Calculated properties

Crystal & Symmetry & experiment & Theory & Remark & Result \\
\hline
monoclinic AgBi2Se3Cl & C2/m & - & hybrid DFT (HSE06) & - & theoretical least direct gap 1.02 eV \\
hexagonal K3As & P63/mmc & density 2.14 g/cm³ & HSE06+D3 & - & theoretical least direct gap 0.92 eV; density 2.33 g/cm³; energy above competing phases -91 meV/atom \\
rhombohedral ordered CdTe0.5Se0.5 & R3m & - & hybrid DFT (HSE06) & - & theoretical least direct gap 1.06 eV \\
monoclinic Cu2MgSiSe2S2 & C2 & - & hybrid DFT (HSE06) & - & theoretical least direct gap 2.48 eV; density 4.07 g/cm³; energy above competing phases 8 meV/atom \\
cuprite (Cu2O) & - & band gap 2.1 eV (298 K) & hybrid DFT (HSE06) & - & theoretical least direct gap 2.03 eV \\
orthorhombic CaTi2O5 & Pbam & - & r2SCAN+rVV10 & - & theoretical least direct gap 3.13 eV \\
orthorhombic BaLu2O4 & Cmcm & - & hybrid DFT (HSE06) & - & theoretical least direct gap 4.43 eV \\
YGaN2 & Pmc21 & - & hybrid DFT (HSE06) & - & theoretical least direct gap 2.39 eV; theoretical band gap with spin-orbit coupling 2.32 eV \\
matlockite-type NdOCl & - & NdOCl (P4/nmm): band gap 4.57 eV (nanostructure) & hybrid DFT (HSE06) & 4f levels left out & theoretical least direct gap 6.06 eV \\
monoclinic TaSb3O8 & Pc & - & hybrid DFT (HSE06) & - & theoretical least direct gap 3.86 eV \\
orthorhombic Ag2FeSiS4 & Pmn21 & - & hybrid DFT (HSE06) & - & theoretical least direct gap 2.97 eV \\
alpha-NaAlH4 & - & - & hybrid DFT (HSE06) & - & theoretical least direct gap 5.97 eV \\